* GdPd7B (F-43m): DFT (r2SCAN) energy of formation -0.5 eV/atom
* MgZr2Co2Si3 (Cmcm): DFT (r2SCAN) density 5.54 g/cm³, energy above competing phases 49 meV/atom, cohesive energy 5.23 eV/atom, states at Fermi level 0.29 per eV per atom
* BeCl2 (I-43m), gap: G0W0: the Bethe-Salpeter equation (on r²SCAN's bands) binding energy of the lowest singlet exciton by the Bethe-Salpeter equation 1.671 eV, height of the first bright exciton above the lowest singlet 346 meV, separation of the lowest singlet from the first that isn't dark 62 meV, height of the lowest singlet exciton above the lowest triplet 247.9 meV
* TbPdZn (P-62m): DFT (PBE) (remark: 4f moments left out) net moment 0.0 μB/atom
* Th3SiAs2 (P4/nmm): DFT (r2SCAN) net moment 0.0 μB/atom
* skutterudite CeRu4Sb12: DFT (r2SCAN) net moment 0.0 μB/atom
* monazite-type CaSO4: DFT (r2SCAN) volume 12 Å³/atom; vs expt.: CaSO4 (Cmcm): volume 12.73 Å³/atom (diffraction)
* Na3YCu2Se4 (P2_1/m): a learned potential, harmonic, on a structure that the potential relaxed and DFT didn't lowest optical phonon at Γ (negative if imaginary) by a learned potential 39 cm⁻¹, highest phonon at Γ without the LO shift by a learned potential 254 cm⁻¹, lowest phonon among the waves that double the cell (negative if imaginary) by a learned potential 23 cm⁻¹, most imaginary phonon (negative, or 0 if there is none) by a learned potential 0 cm⁻¹, top of the phonon spectrum by a learned potential 267 cm⁻¹, mean phonon frequency by a learned potential 137 cm⁻¹
* Na5Pu3O12 (P-6): DFT (r2SCAN) volume 14 Å³/atom
* Mn4OSe3 (R3m): DFT (r2SCAN) largest atomic moment 3.88 μB, magnetisation 0.64 T, lead of parallel spins over the best other order -352 meV per magnetic atom
* RbNaIn2Te4 (P4/mcc): r²SCAN+rVV10 bulk modulus 22 GPa
* MgH4TeO6 (P1): r²SCAN+rVV10 density 4.11 g/cm³, energy above competing phases 28 meV/atom, cohesive energy 3.99 eV/atom
* MgIn2Te4 (I-4): r²SCANh energy of formation -0.7 eV/atom
* Rb3B2Cl9 (P-1): r²SCAN+rVV10 volume 28 Å³/atom
* MnMoCl6 (R-3): r²SCAN+U net moment 0.4 μB/atom
* LaBS3 (Pna2_1): DFT (PBE) energy of formation -1.3 eV/atom
* RaMgCl4 (I4_1/a): r²SCAN+rVV10 theoretical band gap 5.8 eV
* HfSnSeS2 (Pnma): r²SCAN+rVV10 net moment 0.0 μB/atom
* KAl2F7 (P4/mmm): DFT (r2SCAN) energy of formation -3.7 eV/atom
* LiGaSiO4 (C222_1): hybrid DFT (HSE06) theoretical band gap 6.1 eV
* LiLaS2 (R-3m): DFT (r2SCAN) theoretical band gap 2.6 eV
* Li7AlSi (P3m1): DFT (PBE) volume 16 Å³/atom
* Cs2ScTa3O10 (Cm): DFT (r2SCAN) density 6.42 g/cm³, cohesive energy 6.66 eV/atom
* LiZnSbO4 (Imma): hybrid DFT (HSE06) theoretical band gap 3.5 eV